DFT results

Within PBE, Be1 Re2 [I4/mmm, tetragonal] is found to have a density ρ of 16.49 g/cc, a ΔE vs. competing phases of 103 meV per atom, a cohesive energy per atom of 6.56 eV atom⁻¹ and a density of states at the Fermi level of 0.45 per eV per atom.
Within PBE, Gd1 Na1 Se2 [R3̄m, rhombohedral] is found to have a ΔHf of -1.7 eV atom⁻¹.
Within DD-r2SCANH, Mg(SO₃F)₂·2H₂O [P2₁/c, monoclinic] is found to have a calculated bandgap of 11.2 eV.
Al1 K4 Li1 O4 [I222, orthorhombic] was studied in r2SCAN, where its density ρ equals 2.69 g/cc and its cohesive energy per atom equals 3.99 eV atom⁻¹.
As4 Ba2 Fe3 Ni1 [Ibam, orthorhombic] was studied in r2SCAN, where its ΔHf equals -0.7 eV atom⁻¹.
O7 Pu1 V2 [Cmc2₁, orthorhombic] was studied in r2SCAN, where its volume per atom equals 12 Å^3/atom.
As1 Fe2 [P6̄2m, hexagonal] was studied in PBE, where its ΔHf equals -0.1 eV atom⁻¹.
Within r2SCAN, ordered Hg₀.₅Cd₀.₅O [C2/m, monoclinic] is found to have a volume per atom of 16 Å^3/atom. In experiments on it, the volume is 15.04 Å³/atom (diffraction).
Ge1 O2 [I2₁3, cubic] was studied in PBE, where its density ρ equals 2.65 g/cc, its ΔE vs. competing phases equals 72 meV per atom and its cohesive energy per atom equals 4.85 eV atom⁻¹. As measured, Ge1 O2 (rutile, P42/mnm) has a cohesive energy of 340.9 kcal/mol, or 4.928 eV per atom. As measured, Ge1 O2 (tetragonal, P42/mnm) has a density of 6.239 g/cm³ (298 K).
Within PBE, Cl1 K1 O4 [I4₁/a, tetragonal] is found to have a volume per atom of 16 Å^3/atom. Experimentally, Cl1 K1 O4 (Pnma) has a volume of 14.80 Å³/atom (120 K, diffraction).
AlVO4 [C2/m] was studied in r2SCAN, where its volume per atom equals 16 Å^3/atom.
Co4 Ni1 Y1 [P6/mmm, hexagonal] was studied in r2SCAN, where its ΔHf equals -0.1 eV atom⁻¹.
Within PBE, B3 N6 Na1 Sr4 [Im3̄m, cubic] is found to have a calculated Eg (direct) of 2.80 eV.
Within PBE, Cr1 O6 Os1 Sr2 [I4/m, tetragonal] is found to have a density ρ of 7.08 g/cc, a ΔE vs. competing phases of 83 meV per atom and a cohesive energy per atom of 5.56 eV atom⁻¹.
Within r2SCAN, L10 FeNi [P4/mmm] is found to have a ΔHf of -0.1 eV atom⁻¹.
F6 Pt1 Yb1 [R3̄, rhombohedral] was studied in r2SCAN, where its density ρ equals 6.61 g/cc, its ΔE vs. competing phases equals 126 meV per atom and its cohesive energy per atom equals 4.28 eV atom⁻¹.
N1 Si1 Ta3 [Cmcm, orthorhombic] was studied in r2SCAN, where its net magnetization equals 0.0 μ_B/atom.
Within a fit to the RPA's screening (on r2SCAN's bands), Sr3Lu4O9 [C2/m] is found to have a screening parameter of 1.44 Å⁻¹.
Cl7 Cs1 Na2 Pb2 [I4/mmm, tetragonal] was studied in HSE06, on PBEsol's cells, where its HSE06 bandgap deformation potential dE_g/dlnV equals 2.54 eV and its pressure coefficient of the HSE06 band gap equals -121.2 meV per GPa.
GdMoC2 [P63/mmc] was studied in LDA, where its density ρ equals 9.14 g/cc and its density of states at the Fermi level equals 0.36 per eV per atom.
LuHfC [P3m1] was studied in r2SCAN, where its density ρ equals 11.24 g/cc, its ΔE vs. competing phases equals 101 meV per atom, its cohesive energy per atom equals 6.73 eV atom⁻¹ and its density of states at the Fermi level equals 0.36 per eV per atom.
Within r2SCAN+rVV10, K1 Li2 P1 [R3̄m, rhombohedral] is found to have a volume per atom of 22 Å^3/atom.
Within HSE06, K2 O2 Pt1 [Immm, orthorhombic] is found to have a calculated Eg (direct) of 3.75 eV.
Within PBE, Br6 Dy1 Li1 Rb2 [Fm3̄m, cubic] (remark: 4f moments left out) is found to have a net magnetization of 0.0 μ_B/atom.